Computed values

| crystal | space group | system | functional | remark | result | expt. |
|---|---|---|---|---|---|---|
| ordered K₀.₅Na₀.₅I | R3̄m, No. 166 | Te_I, 1 in 14 | HSE06@PBE | - | calculated width of the largest electronic gap close to EF 2.705 eV; calculated gap between the highest occupied and lowest unoccupied levels 1.144 eV; net magnetic moment of the simulation cell (spin only) 1 μ_B; maximum site-projected spin moment 0.323 μ_B | - |
| Th3B2C3 | P2/m | (110) surface, 10.4 Å film | PBEsol | - | vacuum work function 2.7 eV | - |
| Ni₂TiAl intermetallic | Fm3̄m, No. 225 | - | PBEsol | - | unit-cell parameter a 5.826 Å | a = 5.87 Å |
| NiCu₃ intermetallic | Pmmm, No. 47 | (110) face, 4.2 Å film | r2SCAN | doubtful: it includes the strain energy of another functional's geometry | E_surf 1.7 J m-2 | - |
| CsRb | Pm-3m | (110) surface, 12.2 Å film | LDA | - | vacuum work function 0.9 eV | - |
| barium tungsten oxide Ba₃W₂O₉ | R3̄c, No. 167 | Pb_Ba, 1 in 6 | PBE | doubtful: it includes the strain energy of another functional's geometry | substitution energy E_sub 4.4 eV | - |
| CsI₃ (cesium triiodide) | Pnma, No. 62 | (001) face, 5.0 Å film | HSE06@PBE | - | ionization potential (IP) 6.7 eV | - |
| H2CdO2 | P-3m1 | sheet, 4 layers | PBEsol+D3(BJ) | - | harmonic average of the effective mass of holes over crystal directions 0.992 m₀ | - |
| Nb₃CN₂ | P6̄m2, No. 187 | - | LDA | - | mean density of states in a window of roughly ±0.4 eV centred on EF 0.387 states/eV per atom | - |
| NbAs (niobium arsenide) | I4₁md, No. 109 | - | optB88-vdW | doubtful: it includes the strain energy of another functional's geometry | formation energy -0.6 eV per atom | - |
| zinc-blende GaN | F-43m | (110) surface, 6.4 Å film | vdW-DF | - | ionization potential (IP) 5.8 eV | GaN (P63mc): ionisation energy 7.5 eV (p-type; sum of electron affinity and band gap) |
| ordered InSb₀.₅As₀.₅ | P4̄m2, No. 115 | Al_In, 1 in 16 | r2SCAN+SOC | doubtful: it includes the strain energy of another functional's geometry | substitution energy E_sub -0.2 eV | - |
| PtAgCu₂ intermetallic | Pmm2, No. 25 | Mn_Cu (next to 2 Ag, 6 Cu and 4 Pt), 12.5% Mn | PBEsol | - | mean density of states in a window of roughly ±0.4 eV centred on EF 0.370 states/eV per atom; spin polarization near EF 7.92 %; net magnetic moment of the simulation cell (spin only) 4.229 μ_B; maximum site-projected spin moment 3.639 μ_B | - |
| GaB₂P₃ | Cmc2₁, No. 36 | - | r2SCAN | doubtful: it includes the strain energy of another functional's geometry | formation energy -0.3 eV per atom | - |
| orthorhombic iridium monosilicide | - | (001) face, 12.6 Å film | PBE | - | vacuum work function 4.8 eV | IrSi (Pnma): work function 5.08 eV (photoemission in UHV) |
| Ge4H | - | sheet | PBE | - | unit-cell parameter a 4.067 Å; thickness excluding van der Waals radii 13.82 Å | - |
| SnGeSSe₃ | Cm, No. 8 | free-standing 2D crystal, 4 layers | revPBE+D3(BJ) | doubtful | ionization potential (IP) 5.9 eV | - |
| BaZnO₂ (barium zincate) | P3₁21, No. 152 | - | PBE | - | average volume per atom 18 Å³/atom | volume 17.00 Å³/atom (diffraction) |
| ordered W₀.₅Mo₀.₅Se₂ | Pmma, No. 51 | free-standing 2D crystal, 2 layers | HSE06@PBE | - | calculated electronic band gap 1.7 eV | W0.5Mo0.5Se2 (monolayer, P63/mmc): optical gap 1.57 eV (monolayer, 300 K, photoluminescence) |
| rock-salt ScSb | Fm-3m | (001) surface, 8.8 Å film | PBE | - | E_surf 0.5 J m-2 | - |
| Bi₂O₂S (bismuth oxysulfide) | I4/mmm, No. 139 | - | LDA | - | calculated width of the largest electronic gap close to EF 0.721 eV; calculated gap between the highest occupied and lowest unoccupied levels 0.721 eV | - |
| YSi₂TaO₈ | I4̄m2, No. 119 | neutral v_O (site 1 of 2), 36-atom cell, from the pure elements | PBE | doubtful: it includes the strain energy of another functional's geometry | formation energy E_f 5.4 eV | - |
| ordered GeSe₀.₅Te₀.₅ | P2₁/m, No. 11 | free-standing 2D crystal, 1 layer | GLLB-SC | - | calculated electronic band gap 1.0 eV | - |
| zinc-blende Si₀.₅Ge₀.₅ | - | (110) face, 4.0 Å film, hydrogen-capped | HSE06@PBE | - | calculated electronic band gap 2.8 eV | Si0.5Ge0.5 (alloy, amorphous): optical gap 1.43 eV (film, hydrogenated a-Si,Ge:H, about 50 at.% Ge, magnetron sputtered, Tauc plot) |